Task: estimate the r²SCAN result for C1 S1 Sc1 Zr1 (No. 186) (remark: metallic, and in good metals electrons carry most of the heat).
Answer: bulk over shear modulus 1.35, longitudinal sound speed 7.89 km/s, transverse sound speed 4.81 km/s, mean sound speed 5.32 km/s, Debye temperature 636 K and minimum lattice thermal conductivity 1.6 W/(m K)

Task: estimate the r²SCAN result for ScCoGe (P-62m) (remark: metallic, and in good metals electrons carry most of the heat).
Answer: bulk over shear modulus 1.56, longitudinal sound speed 5.88 km/s, transverse sound speed 3.46 km/s, mean sound speed 3.83 km/s, Debye temperature 456 K and minimum lattice thermal conductivity 1.1 W/(m K)

Task: estimate the r²SCAN result for Rh3Bi2Se2 (C2/m) (remark: metallic, and in good metals electrons carry most of the heat).
Answer: bulk over shear modulus 2.05, longitudinal sound speed 3.01 km/s, transverse sound speed 1.63 km/s, mean sound speed 1.82 km/s, Debye temperature 196 K and minimum lattice thermal conductivity 0.46 W/(m K)
When it is measured, the Debye temperature is 194 K (polycrystal, calorimetric, relaxation calorimetry).

Q: What does r2SCAN+rVV10 give for Au2 Ni1 Sb6 (No. 162) (remark: metallic, and in good metals electrons carry most of the heat)?
A: The bulk over shear modulus is 2.28, the longitudinal sound speed is 3.85 km/s, the transverse sound speed is 2.03 km/s, the mean sound speed is 2.27 km/s, the Debye temperature is 233 K and the minimum lattice thermal conductivity is 0.52 W/(m K).

Q: What does r2SCAN+U give for F7 O5 V4 (No. 1)?
A: The bulk over shear modulus is 0.70, the longitudinal sound speed is 5.15 km/s, the transverse sound speed is 3.61 km/s, the mean sound speed is 3.92 km/s, the Debye temperature is 505 K and the minimum lattice thermal conductivity is 1.3 W/(m K).

Q: What does r2SCAN+rVV10 give for Ba2 N1 Rh1 (No. 123) (remark: metallic, and in good metals electrons carry most of the heat)?
A: The bulk over shear modulus is 2.30, the longitudinal sound speed is 4.01 km/s, the transverse sound speed is 2.11 km/s, the mean sound speed is 2.35 km/s, the Debye temperature is 225 K and the minimum lattice thermal conductivity is 0.47 W/(m K).

Q: What does r²SCAN give for Pd8GaSi2 (C2/m) (remark: metallic, and in good metals electrons carry most of the heat)?
A: The bulk over shear modulus is 4.16, the longitudinal sound speed is 4.68 km/s, the transverse sound speed is 2.00 km/s, the mean sound speed is 2.26 km/s, the Debye temperature is 275 K and the minimum lattice thermal conductivity is 0.81 W/(m K).

Q: What does r²SCAN give for Ga1 Pd2 Sc4 Zn1 (No. 166) (remark: metallic, and in good metals electrons carry most of the heat)?
A: The bulk over shear modulus is 2.56, the longitudinal sound speed is 5.08 km/s, the transverse sound speed is 2.58 km/s, the mean sound speed is 2.89 km/s, the Debye temperature is 326 K and the minimum lattice thermal conductivity is 0.82 W/(m K).

Task: estimate the r2SCAN+rVV10 result for CuHgSeBr (Pmma).
Answer: bulk over shear modulus 3.39, longitudinal sound speed 2.74 km/s, transverse sound speed 1.26 km/s, mean sound speed 1.42 km/s, Debye temperature 144 K and minimum lattice thermal conductivity 0.34 W/(m K)

Q: What does r2SCAN+U give for Cu2FeAlO4 (P-3m1)?
A: The bulk over shear modulus is 2.57, the longitudinal sound speed is 7.01 km/s, the transverse sound speed is 3.55 km/s, the mean sound speed is 3.98 km/s, the Debye temperature is 538 K and the minimum lattice thermal conductivity is 1.6 W/(m K).

Task: estimate the r²SCAN result for C1 Cr4 Ge2 N1 (No. 164) (remark: metallic, and in good metals electrons carry most of the heat).
Answer: bulk over shear modulus 1.85, longitudinal sound speed 6.37 km/s, transverse sound speed 3.57 km/s, mean sound speed 3.97 km/s, Debye temperature 520 K and minimum lattice thermal conductivity 1.5 W/(m K)

Q: What does r2SCAN+rVV10 give for As4 Ba4 Ga1 (No. 137) (remark: metallic, and in good metals electrons carry most of the heat)?
A: The bulk over shear modulus is 2.26, the longitudinal sound speed is 3.54 km/s, the transverse sound speed is 1.87 km/s, the mean sound speed is 2.09 km/s, the Debye temperature is 193 K and the minimum lattice thermal conductivity is 0.39 W/(m K).

Task: estimate the r²SCAN result for Cu3 Ge2 Sc3 Si1 (No. 189) (remark: metallic, and in good metals electrons carry most of the heat).
Answer: bulk over shear modulus 1.46, longitudinal sound speed 6.19 km/s, transverse sound speed 3.70 km/s, mean sound speed 4.10 km/s, Debye temperature 486 K and minimum lattice thermal conductivity 1.2 W/(m K)

Task: estimate the r²SCAN result for UNiAl (P-62m) (remark: metallic, and in good metals electrons carry most of the heat).
Answer: bulk over shear modulus 2.15, longitudinal sound speed 4.22 km/s, transverse sound speed 2.26 km/s, mean sound speed 2.52 km/s, Debye temperature 289 K and minimum lattice thermal conductivity 0.72 W/(m K)

Q: What does r²SCAN give for Ni1 Pd2 (No. 12) (remark: metallic, and in good metals electrons carry most of the heat)?
A: The bulk over shear modulus is 2.91, the longitudinal sound speed is 4.83 km/s, the transverse sound speed is 2.35 km/s, the mean sound speed is 2.64 km/s, the Debye temperature is 327 K and the minimum lattice thermal conductivity is 0.92 W/(m K).

Q: What does r²SCAN give for Co2CuGe2 (Pmma) (remark: metallic, and in good metals electrons carry most of the heat)?
A: The bulk over shear modulus is 1.91, the longitudinal sound speed is 5.87 km/s, the transverse sound speed is 3.26 km/s, the mean sound speed is 3.63 km/s, the Debye temperature is 464 K and the minimum lattice thermal conductivity is 1.3 W/(m K).